DFT results

According to MACE-MPA-0+D3(BJ) (machine-learned potential), ordered Mg$_{0.5}$Zn$_{0.5}$SiO$_3$ in R3 has a bulk modulus B of 197 GPa. At the DFT (PBE) level, Na$_2$CaNI in P4/mmm shows a bulk modulus B of 32 GPa. According to optB88-vdW, indium monotelluride (InTe) in R3m has a bulk modulus B of 21 GPa. Experimentally, InTe (I4/mcm) has a bulk modulus of 28.7 GPa (high-pressure diffraction). According to SevenNet-l3i5 (machine-learned potential), CeLaTa$_2$Te$_2$ in P4mm has a bulk modulus B of 68 GPa.